Computed values

r2SCAN meta-GGA run on VCl3 (#148) finished: cell volume per atom = 24.9 A^3/atom [expt.: volume = 22.62 Å³/atom (diffraction)]
HSEsol run on CsRb2Ag3P2 (R-3m) finished: magnetic moment = 0.00 μB/atom
r2SCAN+U run on Fe3Ni3O8 (#166) finished: density = 5.46 g/cm³, energy above the convex hull of competing phases = 5 meV atom⁻¹, total density of states (TDOS) at E_F = 0.29 per eV per atom
DFT (PBE) run on ordered Cs0.5Li0.5Cl (#129) finished: density = 2.96 g/cm³, energy above the convex hull of competing phases = 14 meV atom⁻¹, cohesive energy of the solid = 3.23 eV/atom